DFT results

InGa4P2As3 [No. 44] was studied in LDA, where its calculated energy gap equals 0.31 eV.

Within r2SCAN-L, MnGe [Pm-3m] is found to have a calculated energy gap of 0.00 eV. Experimentally, MnGe (P213) has a band gap of 0 eV (a metal, no gap).